* potassium tetrahydridozincate [Fddd]: r²SCAN+rVV10 V/N 17.2 A^3/atom
* CsPt<sub>5</sub>GaBi<sub>2</sub> [P4/mmm]: r²SCAN+rVV10 V/N 22.6 A^3/atom
* YZnGa [P6<sub>3</sub>/mmc]: r²SCAN+rVV10 V/N 19.8 A^3/atom
* EuGe2-type barium disilicide, treated as non-magnetic: r²SCAN+rVV10 V/N 25.2 A^3/atom; vs measured: BaSi2 (P-3m1): volume = 25.20 Å³/atom (diffraction)
* ordered Cs<sub>0.5</sub>Li<sub>0.5</sub>YO<sub>2</sub> [P6<sub>3</sub>mc]: r2SCAN meta-GGA V/N 15.9 A^3/atom
* Cs<sub>2</sub>Ba<sub>2</sub>Mg<sub>3</sub>(CO<sub>3</sub>)<sub>6</sub> [R-3]: r2SCAN meta-GGA V/N 13.8 A^3/atom
* BaIrIn [P4/nmm]: DFT (PBE) V/N 30.0 A^3/atom
* ZrTeSe [F-43m]: r²SCAN+rVV10 V/N 29.1 A^3/atom
* Ac<sub>2</sub>IF<sub>5</sub> [P-3m1]: r2SCAN meta-GGA V/N 20.0 A^3/atom
* NbSn2 [Fddd]: r²SCAN+rVV10 V/N 22.3 A^3/atom; vs measured: volume = 22.12 Å³/atom (diffraction)
* Mo<sub>4</sub>As [P4/nmm]: r2SCAN meta-GGA V/N 15.8 A^3/atom
* Rb<sub>4</sub>PbU<sub>3</sub>O<sub>12</sub> [Im-3m]: r2SCAN meta-GGA V/N 17.0 A^3/atom